Within PBEsol, RuCo3Ni2 [P3m1] is found to have a volume per atom of 11.0 Å^3/atom.
Mg₂Sn₂P₃Sb [C2, no. 5] was studied in r2SCAN0+SOC, where its volume per atom equals 26.7 Å^3/atom.
Mn₅Si [Cmmm, no. 65] (at 2 GPa) was studied in PBEsol, where its volume per atom equals 10.5 Å^3/atom.
MgMoNi₂C [P4/mmm, no. 123] was studied in LDA, where its volume per atom equals 11.8 Å^3/atom.
Within rVV10, AsO₂ [P2₁, no. 4] is found to have a volume per atom of 14.5 Å^3/atom. As measured, AsO2 (Pnma) has a volume of 13.63 Å³/atom (diffraction).
Within PBEsol, ordered Sn₀.₈Ge₀.₂Se [I4, no. 79] is found to have a volume per atom of 25.6 Å^3/atom.
Within rVV10, rhombohedral Bi₂Te₃ (at 4.5 GPa) is found to have a volume per atom of 32.8 Å^3/atom. Experiment gives Bi2Te3 (R-3m) at ambient pressure a volume of 33.95 Å³/atom (diffraction).
ordered Hf₀.₇₅Ti₀.₂₅N [Cmmm, no. 65] was studied in r2SCAN, where its volume per atom equals 11.1 Å^3/atom.
Within SG4, ScIn₂S₄ [Imma, no. 74] is found to have a volume per atom of 22.7 Å^3/atom.
IrNiPb₄ [P4/mmm, no. 123] was studied in PBEsol, where its volume per atom equals 23.3 Å^3/atom.
Within PBEsol, La2Au3Ga [Pmm2] is found to have a volume per atom of 22.9 Å^3/atom.
Hg₂Zn₄S₃Se₃ [P3m1, no. 156] (+2% uniaxial strain along [0001]) was studied in Stillinger-Weber (force field), where its volume per atom equals 23.2 Å^3/atom.
Within EAM (force field), TiPd₇ [Fm3̄m, no. 225] is found to have a volume per atom of 15.2 Å^3/atom.
Within PBEsol, Ca₂PdAu [Fm3̄m, no. 225] is found to have a volume per atom of 21.9 Å^3/atom.
Within PBEsol+D3, SrGaAlS₄ [P4/nbm, no. 125] is found to have a volume per atom of 22.4 Å^3/atom.
Zr3SSe5 [P3m1] (at 1 GPa) was studied in PET-OMAD-S+D3(BJ) (machine-learned potential), where its volume per atom equals 21.7 Å^3/atom.